When the (0 1 0) NiSn2 surface (space group Pnma, No. 62) (6.0 Å thin film) is calculated with DFT-LDA (remark: doubtful), the average DOS within approximately ±0.2 eV of the Fermi level is 0.681 states/eV per atom. We ran MS0 on BaSi2 (space group P4_332, No. 212) and found that its computed bandgap is 0.46 eV. Experimentally, BaSi2 (orthorhombic, BaSi2 type, Pnma) has a band gap of 1.3 eV (300 K, indirect; one of two listed values). We ran r²SCAN on Ag7AuGa2Sb (space group Cm, No. 8) (remark: doubtful) and found that its Au8Ga2Sb–Ag8Ga2Sb mixing energy (C2/m endmembers as reference) is -11.21 meV/atom. We ran r2SCAN+D3(BJ) on TiCl3 (space group C2/c, No. 15) and found that its unit cell dimension a is 5.948 Å, its lattice parameter b is 10.38 Å and its c lattice constant is 11.76 Å. Measurements on TiCl3 (C2/c) find a = 6.064, b = 10.57, c = 11.71 Å (X-ray diffraction, on the paper's own axes). When LuB2C (space group Pbam, No. 55) is calculated with HSE, the average DOS within approximately ±0.4 eV of the Fermi level is 0.143 states/eV per atom. We ran DFT-LDA on the (100) surface of Ni2AuZn (space group Pmmn) (10.6 Å film) and found that its average DOS within approximately ±0.2 eV of the Fermi level is 1.044 states/eV per atom. When the (001) surface of TaVSi (space group Pnma) (3.9 Å film) is calculated with DFT-LDA, the electron work function is 4.45 eV. When Ti3Fe2Al (space group P4/mmm, No. 123) is calculated with PBEsol+DMFT, the max. long-lived d moment (PM state) is 0.285 μB and the maximum equal-time d-shell moment is 1.700 μB. We ran RPA@r2SCAN on ScAlN2 (space group P-4m2) and found that its AlN–ScN mixing energy (F-43m endmembers as reference) is 116.5 meV/atom. We ran r2SCAN+SOC on the (101) surface of Ti3Mo2Zn (space group P4/mmm) (6.0 Å film) (remark: doubtful: the average over energy may be far from the value at the Fermi level itself, and can even change the other way) and found that its average DOS within approximately ±0.2 eV of the Fermi level is 1.081 states/eV per atom. When the (0 0 1) WIr3 surface (space group Pmmn, No. 59) (9.6 Å thin film) is calculated with BEEF-vdW, the electron work function is 5.45 eV. We ran GGA-PBEsol on Y3Pt2Ni (space group P21/m) and found that its Debye temperature derived from elastic moduli is 221.5 K. We ran r²SCAN on Ba3GaO5 (space group I4/mcm, No. 140) and found that its average DOS within approximately ±0.4 eV of the Fermi level is 1.034 states/eV per atom. We ran HSE06+D3 on a 2D form of Sn2WMo2S10 (space group Cm, No. 8) (N = 2 layers) and found that its avg. NN distance r_NN is 2.420 Å, its distance between the outermost atomic planes is 9.361 Å and its mean interlayer d-spacing is 6.232 Å. We ran GGA-PBEsol on neutral Va_{N} (site 1 of 3) in VW5N6 (space group P-6m2, No. 187) (48-site supercell, all Δμ = 0 relative to the elemental phases) (remark: doubtful) and found that its E_form is 0.05 eV. When Hf4CN3 (space group P-3m1, No. 164) is calculated with GGA-PBEsol, the lowest zone-center optical phonon frequency (negative if imaginary) is 84.68 1/cm. We ran PBEsol+DMFT on neutral v_{Bi} in Cu3BiO4 (space group Pm-3n, No. 223) (calculated in a cell of 32 atoms) and found that its max. long-lived d moment (PM state) is 0.695 μB and its maximum equal-time d-shell moment is 0.887 μB. When Pb_{Sn} (site 2 of 2) in MgHgSn2P4 (space group I-4, No. 82) (1/8 substitution) is calculated with r²SCAN, the unit cell dimension a is 5.925 Å, the c lattice constant is 11.57 Å, the ⟨d⟩ from the doped site to its 4 NNs is 2.607 Å and the per-atom volume change ΔV/V_0 is 0.735 %. We ran PET-OMAD-S (machine-learned potential) on the (11-20) MgZn3Se3Te surface (space group P3m1, No. 156) (6.2 Å thin film) and found that its surface energy per unit area is 0.35 J/m². We ran HSE12s on a thin film exposing the (001) face of PtPd8Sn2 (≈12-Å-thick layer with the outermost Pd substituted by Ni, indices in the ordered crystal's lattice basis) and found that its average DOS within approximately ±0.2 eV of the Fermi level is 0.331 states/eV per atom, its degree of spin polarisation around E_F is -16.71 % and its maximum local spin moment is 1.736 μB. We ran GGA-PBEsol on the (0 1 0) Ta2Co3Cu3 surface (space group Cm, No. 8) (7.2 Å thin film) and found that its surface energy per unit area is 2.82 J/m². We ran GGA-PBEsol on the (1 0 0) K2HgSeTe surface (space group P2_1/m, No. 11) (15.9 Å thin film) and found that its computed bandgap is 0.94 eV. When Ba2Sr2O3 (space group Cmm2) is calculated with r²SCAN, the heat of formation is -2.33 eV/atom. We ran GGA-PBEsol on neutral v_{O} (next to 4 Zn) in MgCd2Zn2O5 (space group I-4m2, No. 119) (50-site supercell, all Δμ = 0 relative to the elemental phases) and found that its E_form is 3.76 eV. We ran optPBE-vdW on neutral v_{Ga} (5-fold site) in La2Pt4NiGa3 (space group P-4m2, No. 115) (calculated in a cell of 30 atoms) and found that its average DOS within approximately ±0.4 eV of the Fermi level is 0.640 states/eV per atom. When the (10-11) surface of corundum-type V2O3 (space group R-3c) (4.0 Å film) is calculated with BEEF-vdW, the average DOS within approximately ±0.2 eV of the Fermi level is 0.366 states/eV per atom, the degree of spin polarisation around E_F is 73.49 % and the maximum local spin moment is 1.507 μB. We ran PET-OMat-S (machine-learned potential) on the (1 0 1) Nb5Cu surface (space group P4/mmm, No. 123) (12.4 Å thin film) and found that its surface energy per unit area is 2.30 J/m². We ran PBEsol+DMFT on FeIr2Rh (space group I4/mmm, No. 139) and found that its computed bandgap is 0.00 eV. When the (0 0 1) K2TlBr3 surface (space group Immm, No. 71) (20.9 Å thin film) is calculated with HSE, the surface energy per unit area is 0.22 J/m². We ran HISS+SOC on the (1 0 0) HfNiGe2 surface (space group P4/nmm, No. 129) (7.6 Å thin film) and found that its electron work function is 4.29 eV. We ran MS-PBEl on the (1 1 0) Mg3Ir2Ag surface (space group P4/mmm, No. 123) (11.2 Å thin film) and found that its electron work function is 4.35 eV. We ran AM05+U+SOC on Rh_{Ta} in M'-YTaO4 (space group P2/c, No. 13) (1/4 substitution) and found that its computed maximum gap around the Fermi energy is 1.317 eV and its computed highest occupied to lowest unoccupied eigenvalue gap is 0.000 eV. Experimentally, YTaO4 (P2/c) has an optical gap of 5.1 eV (at an unstated temperature, from absorption and luminescence, on a powder).